{"formula": "CsHgSb", "sg": "P6₃/mmc, #194", "xc": "DFT-PBE", "V/N [Å³/atom]": 42.4}
{"formula": "AgAsSe2", "sg": "R-3m", "case": "at 1.5 GPa", "xc": "DFT-PBE", "V/N [Å³/atom]": 21.3, "lab value": "AgAsSe2 (R-3m) at ambient pressure: volume 22.54 Å³/atom (diffraction)"}
{"formula": "thiospinel MgCr₂S₄", "case": "at 5 GPa", "xc": "r²SCAN+rVV10", "V/N [Å³/atom]": 17.7}
{"formula": "TaWMo₆", "sg": "Pm, #6", "case": "-1% biaxial strain in the (001) plane", "xc": "PET-OMAD-S (machine-learned potential)", "V/N [Å³/atom]": 15.5}
{"formula": "In₄SbAlAs₅P", "sg": "Cm, #8", "xc": "DFT-PBE", "V/N [Å³/atom]": 28.6}
{"formula": "In₂AlAs₃", "sg": "P3m1, #156", "case": "-1% uniaxial strain along [1-100]", "xc": "DFT-PBEsol", "V/N [Å³/atom]": 26.1}
{"formula": "Zr₂Sn₃S₅Se₅", "sg": "P3m1, #156", "xc": "DFT (LDA)", "V/N [Å³/atom]": 23.1}
{"formula": "GeC", "sg": "P3m1", "case": "-1.5% biaxial strain in the (0001) plane", "xc": "PBEsol+D3(BJ)", "V/N [Å³/atom]": 11.6}